DFT results

* LuScO3 in P3m1: SevenNet-0 (machine-learned potential) (remark: without LO-TO splitting) highest-frequency Γ mode without LO–TO splitting 550 cm^-1
* TiPtPd2Ge2 in P2/m: PET-OMAD-S (machine-learned potential) (remark: without LO-TO splitting) highest-frequency Γ mode without LO–TO splitting 250 cm^-1
* cubic SrZrO₃ in Pm3̄m, cubic: MACE-MPA-0 (machine-learned potential) (remark: without LO-TO splitting) highest-frequency Γ mode without LO–TO splitting 550 cm^-1
* SnS2, sheet: GGA-PBE (remark: without LO-TO splitting) highest-frequency Γ mode without LO–TO splitting 344 cm^-1
* PtCuGe₂ in Pnnm, orthorhombic: PET-OMat-S (machine-learned potential) (remark: without LO-TO splitting) highest-frequency Γ mode without LO–TO splitting 259 cm^-1
* inverse perovskite Ti₃AlN, uniaxial strain ∥ [110]: +2%: SevenNet-l3i5 (machine-learned potential) (remark: without LO-TO splitting) highest-frequency Γ mode without LO–TO splitting 512 cm^-1
* MoSe₂, nanosheet: GGA-PBEsol (remark: without LO-TO splitting) highest-frequency Γ mode without LO–TO splitting 356 cm^-1
* P₂MoO₈ in Pnnm, orthorhombic: PET-OMat-S (machine-learned potential) (remark: without LO-TO splitting) highest-frequency Γ mode without LO–TO splitting 1223 cm^-1
* CdSb-type ZnSb, uniaxial strain ∥ [100]: -2%: MACE-MPA-0+D3(BJ) (machine-learned potential) (remark: without LO-TO splitting) highest-frequency Γ mode without LO–TO splitting 198 cm^-1; vs experiment: unstrained ZnSb (orthorhombic, Pbca): highest zone-centre phonon 195 cm⁻¹ (single crystal, infrared reflectivity)
* HfRuSi in F-43m: GGA-PBEsol (remark: without LO-TO splitting) highest-frequency Γ mode without LO–TO splitting 237 cm^-1
* L12 Ni3Ge in Pm-3m, on the lattice of Ni3Mn: PET-OMat-S (machine-learned potential) (remark: without LO-TO splitting) highest-frequency Γ mode without LO–TO splitting 293 cm^-1
* Ge₅Si in Imm2, orthorhombic: SevenNet-0 (machine-learned potential) (remark: without LO-TO splitting) highest-frequency Γ mode without LO–TO splitting 306 cm^-1
* TaRhIr₂ in P4/mmm, tetragonal: SevenNet-0 (machine-learned potential) (remark: without LO-TO splitting) highest-frequency Γ mode without LO–TO splitting 129 cm^-1
* Nb₃MoN₄ in P6̄m2, hexagonal: PET-OMat-S (machine-learned potential) (remark: without LO-TO splitting) highest-frequency Γ mode without LO–TO splitting 657 cm^-1
* rock-salt InN in Fm-3m: PBE+rVV10L (remark: without LO-TO splitting) highest-frequency Γ mode without LO–TO splitting 265 cm^-1; vs experiment: InN (F-43m): highest zone-centre phonon 457 cm⁻¹ (film, Raman scattering)
* Li₂SiO₃ in Cmc2₁, orthorhombic, -2.4% biaxial strain parallel to (100): r²SCAN (remark: without LO-TO splitting) highest-frequency Γ mode without LO–TO splitting 1052 cm^-1
* KNa2AuO2 in I4mm: GGA-PBEsol (remark: without LO-TO splitting) highest-frequency Γ mode without LO–TO splitting 587 cm^-1
* RuCoSi₄ in R3̄m, rhombohedral: SevenNet-l3i5 (machine-learned potential) (remark: without LO-TO splitting) highest-frequency Γ mode without LO–TO splitting 407 cm^-1
* ε-CoSi, -3% biaxial strain parallel to (001): PET-MAD-S 1.6 (machine-learned potential) (remark: without LO-TO splitting) highest-frequency Γ mode without LO–TO splitting 481 cm^-1; vs experiment: unstrained CoSi (P213): highest zone-centre phonon 420 cm⁻¹ (single crystal, infrared reflectivity)
* SC16 GaAs, under an applied pressure of 2 GPa: Tersoff (force field) (remark: doubtful: the result may have an error that comes from the set-up or the analysis; without LO-TO splitting) highest-frequency Γ mode without LO–TO splitting 400 cm^-1; vs experiment: GaAs (F-43m) at ambient pressure: highest zone-centre phonon 267.5 cm⁻¹ (zone-centre TO phonon)
* B1 ScN: GGA-PBE (remark: without LO-TO splitting) highest-frequency Γ mode without LO–TO splitting 286 cm^-1; vs experiment: ScN (Fm-3m): highest zone-centre phonon 340.7 cm⁻¹ (film, spectroscopic ellipsometry)
* sulvanite-type Cu₃TaSe₄: GGA-PBEsol (remark: without LO-TO splitting) highest-frequency Γ mode without LO–TO splitting 279 cm^-1
* tetragonal GeO₂: GGA-PBEsol (remark: without LO-TO splitting) highest-frequency Γ mode without LO–TO splitting 817 cm^-1; vs experiment: highest zone-centre phonon 870 cm⁻¹ (rutile, single crystal, B2g, Raman)
* YScInN₃ in P3m1, trigonal, -0.8% biaxial strain parallel to (101̄0): GGA-PBEsol (remark: without LO-TO splitting) highest-frequency Γ mode without LO–TO splitting 594 cm^-1